Simulation summary

Compound	Space group	Case	Method	Remark	Result	observed
Sb$_{2}$Se$_{3}$	Pnma	2D slab, 1 ML	vdW-DF-cx	-	ionisation energy 5.2 eV	Sb2Se3 (orthorhombic, Pbnm setting, Pnma): ionisation energy = 5.13 eV ((100) face, XPS valence band edge and secondary electron cut-off)
Pb4HfZrTi2O12	I4mm	-	DFT (PBE)	doubtful: it includes the strain energy of another functional's geometry	excess enthalpy over a mechanical mixture of P4mm Pb$_{2}$ZrTiO$_{6}$ and P4mm Pb$_{2}$HfTiO$_{6}$ 0.420 meV per atom	-
NbW$_{2}$MoSe$_{8}$	P3m1	-	r²SCAN+D3(BJ)	-	N(E) within ~0.4 eV of E$_{F}$ 0.204 states/eV per atom	-
YB4	P4/mbm	Se substituting for B (site 2 of 3), 1 in 32	r2SCAN meta-GGA	-	N(E) within ~0.4 eV of E$_{F}$ 0.129 states/eV per atom	-